DFT results

- cubic InN: PET-MAD-S 1.6 (machine-learned potential) atomic volume 16 Å³/atom; vs observed: InN (P63mc): volume = 15.39 Å³/atom (diffraction)
- FeB (No. 62), under uniaxial strain of -3% in the [100] direction: DFT (PBEsol) atomic volume 8 Å³/atom; vs observed: unstrained FeB (Pnma): volume = 8.23 Å³/atom (300 K, diffraction)
- CsGeI2Br (No. 47), (001) biaxial strain, ε = +1%: r2SCAN meta-GGA atomic volume 40 Å³/atom
- Cu3Zn2Al5 (No. 8), under uniaxial strain of -2.4% in the [001] direction: PET-OMAD-S (machine-learned potential) atomic volume 14 Å³/atom
- LiMgAuSn (No. 216): SCAN atomic volume 18 Å³/atom; vs observed: volume = 16.89 Å³/atom (diffraction)
- rock-salt LiH: SCAN atomic volume 8 Å³/atom; vs observed: volume = 8.16 Å³/atom (diffraction)
- CuSbOS (No. 160), at 2 GPa: DFT (PBE) atomic volume 17 Å³/atom
- Fe3Ge (No. 221): DFT-LDA atomic volume 11 Å³/atom; vs observed: Fe3Ge (P63/mmc): volume = 12.21 Å³/atom (diffraction)